Simulation summary

We ran rev-vdW-DF2 on CuReS2Se2 [P3m1] and found that its heat of formation is -0.04 eV atom⁻¹.
When ScTaO4 [I-4m2] is calculated with MACE-MPA-0+D3(BJ) (machine-learned potential), the bulk elastic modulus is 172 GPa.
When YInO2Se [P2/m] (under an applied pressure of 10 GPa) is calculated with MACE-MPA-0 (machine-learned potential), the cell volume per atom is 17.6 Å^3/atom.
We ran MACE-MPA-0 (machine-learned potential) on PbSrZr2O6 [Cm] and found that its Hill-averaged shear modulus GH is 50.25 GPa, its polycrystalline Young's modulus (Hill) is 133.0 GPa and its ΔE relative to Amm2 is -3.90 meV atom⁻¹.
We ran GGA-PBE on CdGeS2 [I4/mcm] (biaxial ε∥ = +3.6%, (001) plane) and found that its DOS at the Fermi level is 0.368 states/eV per atom.
When CdHgBr4 [C2/m] (on the lattice of CdHgCl4) is calculated with PBEsol0, the computed Eg (direct) is 3.702 eV.
When Mg3Mn2O6 [R-3c] is calculated with PBE+U, the cell volume per atom is 10.6 Å^3/atom.
When Mg3Cd3SeTe5 [P3m1] (+3.6% biaxial strain in the (10-10) plane) is calculated with GGA-PBEsol, the mh* (harmonic average over directions) is 0.252 m0, the ΔE vs. the undeformed cell is 14.58 meV atom⁻¹ and the half-trace of the in-plane stress tensor (compression negative) is 2.029 GPa.
When CdI2-type hafnium(IV) selenide (biaxial ε∥ = +3%, (0001) plane) is calculated with DFT-LDA, the ΔE vs. the undeformed cell is 18.99 meV atom⁻¹ and the half-trace of the in-plane stress tensor (compression negative) is 4.143 GPa.
We ran r²SCAN on ordered SrHf0.5Ti0.5O3 [Amm2] (remark: doubtful) and found that its mh* (harmonic average over directions) is 1.348 m0.
When WMoIr2Co4 [Amm2] (+1.2% shear strain between [001] and [100]) is calculated with GGA-PBEsol, the total magnetic moment per atom is 0.18 Bohr magnetons per atom.
We ran PET-MAD-S 1.6 (machine-learned potential) on anti-CdCl2-type Cs2O [R-3m] (+1.2% biaxial strain in the (0001) plane) (remark: doubtful: it relaxed to a cell whose proportions differ from the given one's by over 8%) and found that its ΔE vs. the undeformed cell is 0.397 meV atom⁻¹ and its half-trace of the in-plane stress tensor (compression negative) is 0.195 GPa.
We ran optB88-vdW on HfSnSe4 [P-3m1] and found that its computed energy band gap is 0.30 eV.
We ran r²SCAN on rock-salt titanium(III) nitride [Fm-3m] (-1.5% [001] uniaxial strain) and found that its lowest zone-center optical phonon frequency (negative if imaginary) is 511.6 cm-1.
We ran PET-OMAD-S (machine-learned potential) on WMo3N4 [C2/m] (+2.25% shear strain between [100] and [010]) and found that its ΔE vs. the undeformed cell is 3.947 meV atom⁻¹ and its shear component of the stress tensor is 6.128 GPa.
We ran r²SCAN on KLaHfTiO6 [F-43m] (under an applied pressure of 4 GPa) and found that its computed Eg (direct) is 2.915 eV.
When ZrMoN2 [P-3m1] is calculated with GGA-PBE, the lowest zone-center optical phonon frequency (negative if imaginary) is 168.9 cm-1.
When ordered Sn0.2Si0.8C [R3m] is calculated with GGA-PBE, the heat of formation is 0.05 eV atom⁻¹.
When a nanosheet of SnS (stannous sulfide) is calculated with PET-OMat-S (machine-learned potential) (remark: without LO-TO splitting), the ω_max(Γ) is 293 cm-1.
We ran HSE on a nanosheet of PbO (plumbous oxide) (ε_biax = +0.5% in plane) and found that its computed energy band gap is 3.36 eV.
As measured, unstrained BaZr0.5Ti0.5O3 (alloy, Pm-3m) has a band gap of 3.3 eV (diffuse reflectance). When ordered BaZr0.5Ti0.5O3 [P4/mmm] (biaxial ε∥ = +1.5%, (110) plane) is calculated with PBE0, the computed energy band gap is 4.23 eV.
We ran GGA-PBEsol on Cd2TiSnO6 [R3] (biaxial ε∥ = +2%, (0001) plane) and found that its unit cell dimension a is 5.488 Å, its unit cell dimension c is 14.57 Å, its density is 6.387 g/cm³, its avg. NN distance rNN is 2.041 Å, its shortest Ti–X distance (X in the first shell) is 1.922 Å and its distance from Ti to its farthest first-shell neighbor is 2.088 Å.
We ran AM05 on ordered InAs0.5Sb0.5 [P3m1] (under an applied pressure of 1.5 GPa) and found that its lowest zone-center optical phonon frequency (negative if imaginary) is 31.34 cm-1.
Measurements on AlSb (F-43m) find a smallest direct gap of 2.4 eV (zincblende). We ran GGA-PBE on zinc-blende aluminium antimonide and found that its computed Eg (direct) is 1.306 eV.